Calculated properties

tetragonal CO2 (space group P42/mnm, No. 136), under 2 GPa by rev-vdW-DF2 -> volume 13 Å³/atom; vs experiment: CO2 (Pa-3) at ambient pressure: volume = 14.82 Å³/atom (150 K, diffraction)